DFT results

enargite-type copper selenophosphate was studied in r2SCAN, where its calculated direct band gap equals 0.34 eV. In experiments on Cu3PSe4 (Pmn21), the band gap is 1.4 eV (powder, 295 K, diffuse reflectance).

Within r2SCAN, LaThIrC2 (I4mm) is found to have a density of 10.34 g/cm³, a formation energy ΔEcp relative to the most competing phases of 230 meV atom⁻¹, a crystal binding energy relative to isolated atoms of 6.85 eV per atom and a Fermi-level density of states of 0.42 per eV per atom.